First-principles data

formula  symmetry  theory  volume per atom [Å³ per atom]  experimental value
orthorhombic TaV3C2  No. 74  DFT (r2SCAN)  12  -
monoclinic CsReOF6  No. 14  DFT (r2SCAN)  17  -
triclinic KZnPd2F8  No. 2  DFT (r2SCAN)  15  -
Sb  Imm2  r2SCAN+rVV10  34  Sb (R-3m): volume = 30.14 Å³/atom (diffraction)
cubic Cs4KPu3Cl12  No. 229  r2SCAN+U  36  -
tetragonal Rb2VCl5F  No. 107  r2SCAN+U+rVV10  26  -
monoclinic HfSbTe4  No. 12  r2SCAN+rVV10  32  -
tetragonal CaRhSi  No. 129  DFT (r2SCAN)  20  -
triclinic C15H19AgBrN3O  No. 2  r2SCAN+rVV10  10  -
triclinic Fe5V14O32  No. 1  r2SCAN+U  11  -
cubic ScRhCuZn  No. 216  DFT (r2SCAN)  15  -
tetragonal Ca2Pt4AgSi3  No. 115  DFT (r2SCAN)  18  -